Calculated properties

## Ag2CdPbTe4 (I-42m)
DFT-LDA results
V/N: 33 A^3/atom

## InGaI6 (C2)
RS-DDH+SOC results
calculated smallest direct gap: 2.344 eV

## B2 RuAl, -0.75% isotropic strain within the (110) plane
PET-MAD-S 1.6 (machine-learned potential) results
remark: without LO-TO splitting
highest-frequency Γ mode without LO–TO splitting: 336 cm^-1

## PtCu2Ga (No. 123)
r²SCAN-L results
formation enthalpy: -0.3 eV per atom

## D022 VNi3 (I4/mmm), -1.5% biaxial strain in the (001) plane
r²SCAN+rVV10 results
V/N: 11 A^3/atom
experimental value: unstrained VNi3 (I4/mmm): volume 11.31 Å³/atom (diffraction)

## TaNi2In (No. 225)
GGA-PBEsol results
formation enthalpy: -0.2 eV per atom

## CsKSe (No. 129)
MVS results
calculated smallest direct gap: 3.114 eV

## hexagonal MoTe2
TM results
remark: doubtful: it includes the strain energy of another functional's geometry
formation enthalpy: -0.3 eV per atom
experimental value: MoTe2 (P21/m): formation enthalpy -84 kJ/mol, or -0.2902 eV/atom (powder, 298.15 K, quoted from O'Hare and Hope)

## Li2Ba2PAs (No. 187)
r²SCAN results
V/N: 26 A^3/atom

## KBiSSe (No. 160)
GGA-PBEsol results
static dielectric constant: 33

## HfTeH2 (No. 160)
r²SCAN+SOC results
calculated Eg: 0.4 eV

## D019 Fe3Sn (P63/mmc), -1% uniaxial strain along [1-100]
GGA-PBEsol results
softest optical mode frequency at q = 0 (negative if unstable): 109.6 cm^-1